crystal, symmetry, system, method, remark, mean atomic volume [Å³/atom], experiment
tetragonal Mo4N4V, I4/m, -, PET-OMat-S (machine-learned potential), -, 10.4, -
tetragonal AgBaMg2Si, I4mm, "biaxial ε_∥ = +3%, (001) plane", DFT-r2SCAN, -, 25.9, -
monoclinic AgBr6K2Mn, C2/m, FM ordering, DFT-r2SCAN, -, 29.5, -
orthorhombic Hg6S5Se, C222, -, DFT-r2SCAN, -, 26.6, -
monoclinic Pt2Sn3, P21/m, "biaxial ε_∥ = +1.5%, (010) plane", BEEF-vdW, -, 24.3, unstrained Pt2Sn3 (P63/mmc): volume 21.08 Å³/atom (diffraction)
monoclinic antimony pentachloride, P21/c, -, r2SCAN+D4, -, 27.8, volume 27.27 Å³/atom (diffraction)
Cs2SnCl4I2, I4/mmm, -, DFT-HSE06, -, 38.3, -
monoclinic SbScSe3, P21/m, -, rVV10, -, 27.1, -
trigonal Co4Ge4Pt3, P3m1, -, DFT-PBEsol, -, 13.6, -
monoclinic As2Ba2CaCd2MgP2, Cm, -, PET-MAD-S 1.6 (machine-learned potential), -, 26.2, -
tetragonal Ag7Ni2, I4/mmm, initial structure: I4/mmm, DFT-PBEsol, -, 15.2, -
cubic CoMo, Pm-3m, -, EAM (force field), not the ground state, 13.7, -
tetragonal AlCaNi2Si, I-4m2, -, DFT-r2SCAN, -, 15.7, -
monoclinic Cd2PbSe4Zn, Pm, -, DFT-PBEsol, -, 28.6, -
triclinic C8H12Cl4N4O2V2, P-1, -, HSE06+D3, -, 13.6, "volume 13.76 Å³/atom (120 K, diffraction)"
wurtzite-stannite Ag2HgSe4Sn, -, -2% axial strain in the [001] direction, SOGGA, -, 26.8, unstrained Ag2HgSe4Sn (Pmn21): volume 27.13 Å³/atom (diffraction)
orthorhombic molybdic oxide, Cmcm, "biaxial ε_∥ = +0.8%, (100) plane", DFT (LDA), -, 12.1, unstrained MoO3 (Pnma): volume 12.68 Å³/atom (diffraction)
tetragonal Br4K2Ni, I4/mmm, -, DFT-PBEsol, doubtful, 28.5, -
Ca2MgTl4Al2, P-1, P-1 order with 33% unlike pairs, PET-OMAD-S (machine-learned potential), -, 24.6, -
delafossite CoO2Pt, -, -, MACE-MPA-0 (machine-learned potential), -, 10.9, -
tetragonal Ag4F2Se, I4/mmm, -, SevenNet-l3i5+D3(BJ) (machine-learned potential), -, 21.2, -
trigonal ordered Ga0.625Al0.375Se0.875S0.125, P3m1, P = 0.5 GPa, MACE-MPA-0+D3(BJ) (machine-learned potential), -, 24.1, -
tetragonal AgCd2GaS4, I-42m, -, PET-MAD-S 1.6+D3(BJ) (machine-learned potential), -, 23.0, "AgCd2GaS4 (Pmn21): volume 23.30 Å³/atom (293 K, diffraction)"
tetragonal AlCFeNi2, P4/mmm, -, DFT-r2SCAN, -, 10.6, -
trigonal Pt3S4Se6V2, P3m1, "biaxial ε_∥ = -1.5%, (0001) plane", rev-vdW-DF2, -, 19.8, -
triclinic ordered Sr0.5Ca0.5Mg2Al2N4, P1, "biaxial ε_∥ = +2.25%, (001) plane", DFT-PBEsol, -, 12.5, -
orthorhombic Ca2Ga4Na, Immm, "biaxial ε_∥ = -2.25%, (100) plane", MACE-MPA-0 (machine-learned potential), doubtful: it relaxed to a cell whose proportions differ from the given one's by over 8%, 23.6, -
LiRuNiGa, F-43m, -, DFT (LDA), -, 11.6, -
tetragonal Co3Ni2, I4/mmm, -, DFT-PBEsol, -, 10.4, -
hexagonal CuNiP2Sr2, P-6m2, -, DFT-PBEsol, -, 19.7, -
TaZnCd2In3, C2/m, -, MACE-MPA-0 (machine-learned potential), -, 22.2, -
tetragonal NiPt4, I4/mmm, -, DFT (LDA), -, 13.8, -